Simulation summary

1. monoclinic Na₂Li₂ZrO₄ (C2/m, #12): DFT-r2SCAN electron effective mass 0.66 electron masses
2. monoclinic LuSbCl₆ (C2, #5): DFT-r2SCAN (remark: doubtful: it includes the strain energy of another functional's geometry) formation energy -1.8 eV per atom
3. rhombohedral ScSbNi₂O₆ (R3, #146), (112̄0) biaxial strain, ε = -0.5%: DFT-HSE06 (remark: not the ground state) volume 11 Å³ per atom
4. rhombohedral Nb₂WMo₄ (R3m, #160): DFT-r2SCAN density of states within about 0.2 eV of the Fermi level 0.454 states/eV per atom
5. Zr2Mo3N5 (P-6m2): DFT-PBEsol formation energy -0.9 eV per atom
6. cubic Mg₄LaY (F4̄3m, #216): PET-MAD-S 1.6 (machine-learned potential) lowest optical phonon at the zone centre (negative if imaginary) 84.87 cm⁻¹
7. tetragonal LaNiSb₂ (P4/nmm, #129): DFT-HSE06 calculated band gap 0.0 eV
8. tetragonal ordered Zr₀.₅Ti₁.₅Ge (I4mm, #107): DFT-r2SCAN formation energy -0.7 eV per atom
9. trigonal Ca₂In₂S₅ (P3̄m1, #164), (0001) biaxial strain, ε = +1.6%: HSE06+D3 calculated smallest direct gap 1.569 eV, energy relative to the unstrained cell 3.880 meV/atom, mean in-plane stress, positive in tension 1.548 GPa
10. tetragonal Hf₃Se₂ (I4/mmm, #139), ε_[110] = +0.5%, uniaxial: DFT-r2SCAN density of states within about 0.2 eV of the Fermi level 0.293 states/eV per atom
11. NiGaSb (R-3m): DFT (LDA) volume 17 Å³ per atom
12. tetragonal MgZr₂Au₃ (P4/mmm, #123): DFT-r2SCAN lowest optical phonon at the zone centre (negative if imaginary) 56.91 cm⁻¹
13. monoclinic Ba₄Y₃LuO₁₀ (Cm, #8), (010) biaxial strain, ε = -3%: DSH+SOC calculated band gap 5.4 eV
14. GeTiO4 (P21/c): DFT-HSE06 calculated band gap 3.2 eV
15. hexagonal TaAuAl (P6₃/mmc, #194): DFT-PBEsol (remark: without LO-TO splitting) highest zone-center phonon 332 cm⁻¹
16. hexagonal Hf₄InSnN₂ (P6̄m2, #187): DFT-PBEsol phonon-limited resistivity at 300 K 22 μΩ cm
17. antiperovskite Sc₃InN (Pm3̄m, #221), ε_[111] = -2%, uniaxial: DFT-PBEsol density of states within about 0.2 eV of the Fermi level 0.453 states/eV per atom, energy relative to the unstrained cell 4.643 meV/atom, uniaxial stress, positive in tension -4.393 GPa
18. rock-salt InSe, +2.25% (001) biaxial strain, out-of-plane dimension fixed: vdW-DF3-opt2 calculated band gap 0.0 eV; vs observed: unstrained InSe (γ, R3m): band gap 1.25 eV (single crystal, 298 K, PL peak energy, exfoliated multilayer flake about 20 nm thick, photoluminescence)
19. monoclinic Sr₂O₅I (C2, #5): SevenNet-0 (machine-learned potential) (remark: without LO-TO splitting) highest zone-center phonon 625 cm⁻¹
20. hexagonal Sc₃CuZn₃Si₂ (P6̄2m, #189): r2SCAN+SOC volume 16 Å³ per atom
21. tetragonal Cs₂SCl₄Br₂ (I4/mmm, #139): DFT-r2SCAN hole mass (harmonic mean over directions) 1.995 m_e
22. tetragonal AgBiOSe (P4/nmm, #129), (110) biaxial strain, ε = +1.5%: DFT-PBEsol volume 19 Å³ per atom
23. orthorhombic ordered Ga₀.₇₅Al₀.₂₅N (Amm2, #38), ε_[001] = -1.5%, uniaxial: DFT (LDA) calculated smallest direct gap 2.404 eV; vs observed: Ga0.75Al0.25N (alloy, P63mc): band gap 3.95 eV (film, 106 nm, 300 K, spectroscopic ellipsometry)
24. trigonal Hg₃Mg₅S₅Se₃ (P3m1, #156): DFT-PBEsol (remark: without LO-TO splitting) highest zone-center phonon 379 cm⁻¹
25. Au2Ga2Se3Te (C2): PET-OMat-S (machine-learned potential) (remark: without LO-TO splitting) highest zone-center phonon 218 cm⁻¹
26. triclinic ordered Al₀.₅Ga₁.₅Se₃ (P1, #1): DFT-PBEsol hole mass (harmonic mean over directions) 0.402 m_e, shear modulus (Hill average) 21.42 GPa, Young's modulus (Hill average) 52.55 GPa, Poisson's ratio (Hill average) 0.227, longitudinal speed of sound in a polycrystal 3.550 km/s
27. tetragonal Fe₂Pd₃Zn (P4/mmm, #123): DFT-PBEsol bulk modulus 184 GPa
28. cubic MgLuCu₂ (Fm3̄m, #225): DFT-HSE06 lowest optical phonon at the zone centre (negative if imaginary) 84.75 cm⁻¹
29. monoclinic Cu₂AgC₃N₃S₃ (Cm, #8): DFT-PBEsol longitudinal speed of sound in a polycrystal 4.560 km/s, transverse speed of sound in a polycrystal 2.064 km/s, elastic Debye temperature 264.0 K
30. Hf4Pt4Zn3Hg (P-1): DFT-PBEsol density of states within about 0.4 eV of the Fermi level 0.417 states/eV per atom, shear modulus (Hill average) 58.72 GPa, Young's modulus (Hill average) 158.2 GPa, highest zone-centre vibration of the computed cell 215.9 cm⁻¹, Poisson's ratio (Hill average) 0.347, longitudinal speed of sound in a polycrystal 4.062 km/s
31. rhombohedral TiNb₅N₆ (R32, #155): OFR2 density of states within about 0.4 eV of the Fermi level 0.332 states/eV per atom
32. hexagonal Hf₂PdN (P6₃/mmc, #194): DFT (LDA) density of states within about 0.2 eV of the Fermi level 0.689 states/eV per atom